DFT results

Within DFT (PBE), Ga3 Pt1 Y1 (space group I$\bar{4}$m2, #119) is found to have a heat of formation of -0.69 eV/atom.
Co1 Hf2 Pt1 Si4 (space group Pm, #6) (ε$_{biax}$ = +4.5% in the (001) plane, all other strains zero) was studied in DFT (LDA), where its average nearest-neighbor distance equals 2.490 Å, its minimum first-shell distance around Hf equals 2.661 Å and its longest Hf–neighbour distance in the first coordination sphere equals 3.237 Å.
Within DFT (LDA), TlAlSe2 (space group I4/mcm) (+0.75% biaxial strain in the (100) plane) is found to have a volume of 24.4 Å³ per atom.
Within DFT (PBEsol), Al1 In1 Mg1 O4 (space group R3m, #160) is found to have a lowest zone-center optical phonon frequency (negative if imaginary) of 118.1 cm^-1.
La2FeAlO6 (space group R-3) was studied in SevenNet-0 (machine-learned potential), where its Voigt–Reuss–Hill shear modulus equals 77.47 GPa, its Young's modulus (Voigt–Reuss–Hill average) equals 200.0 GPa, its elastic stiffness constant C$_{11}$ equals 272.9 GPa, its elastic stiffness constant C$_{12}$ equals 122.0 GPa, its elastic stiffness constant C$_{13}$ equals 93.37 GPa and its elastic stiffness constant C$_{33}$ equals 274.1 GPa.
In experiments on unstrained Bi2 Ge2 Te5 (trigonal, P-3m1), the density is 7.244 g/cm³ (from X-ray cell). Within DFT (PBEsol), Bi2 Ge2 Te5 (space group Cm, #8) (-1% strain applied along the [010] axis) is found to have an a-axis lattice constant of 13.57 Å, a b-axis length of 6.037 Å, a lattice parameter c of 9.570 Å, a density ρ of 7.138 g/cm3, an average nearest-neighbor distance of 2.872 Å and a minimum first-shell distance around Te of 2.743 Å.
Co1 In1 Ni1 (space group P6$_3$/mmc, #194) was studied in PET-OMat-S (machine-learned potential), where its bulk modulus B equals 135 GPa.
Hg2 Pb1 S1 Se2 (space group P$\bar{3}$m1, #164) was studied in DFT (PBE), where its mean density of states in a window of roughly ±0.2 eV centred on E$_F$ equals 0.169 states/eV per atom.
niggliite (PtSn) was studied in MACE-MPA-0 (machine-learned potential) (remark: without LO-TO splitting), where its maximum zone-center phonon frequency (no LO-TO splitting) equals 162 cm^-1.
Within rSCAN, WC-type NbN (space group P-6m2) (-1% biaxial strain in the (0001) plane) is found to have a mean density of states in a window of roughly ±0.2 eV centred on E$_F$ of 0.081 states/eV per atom.
Cu1 Pd3 (space group Pmmm, #47) was studied in DFT (r2SCAN), where its mean density of states in a window of roughly ±0.2 eV centred on E$_F$ equals 1.330 states/eV per atom and its mean Fermi speed equals 2.404 10⁵ m/s.
Within PET-OMat-S (machine-learned potential), I10 Ni1 Y6 (space group P$\bar{1}$, #2) (+1.5% strain along the [001] axis, no transverse cell relaxation) is found to have an energy difference ΔE with respect to the unstrained lattice of 0.833 meV per atom and an applied uniaxial stress (σ > 0 for tension) of 0.427 GPa.
Within DFT (PBEsol), Cs2Sn2Cl5Br (space group Cmmm) is found to have a heat of formation of -1.48 eV/atom.
Within DFT (PBEsol), Mo1 N2 Zr1 (space group P$\bar{3}$m1, #164) is found to have a mean density of states in a window of roughly ±0.2 eV centred on E$_F$ of 0.306 states/eV per atom and a mean Fermi speed of 3.606 10⁵ m/s.
Experimentally, As2 Mo1 (C2) has a volume of 16.77 Å³/atom (diffraction). As2 Mo1 (space group C2/m, #12) was studied in MACE-MPA-0 (machine-learned potential), where its volume equals 17.1 Å³ per atom.
When Na2CO3 (C2/m) is measured, the volume is 11.52 Å³/atom (diffraction). natrite (Na$_2$CO$_3$) was studied in PET-OMAD-S+D3(BJ) (machine-learned potential), where its volume equals 11.0 Å³ per atom.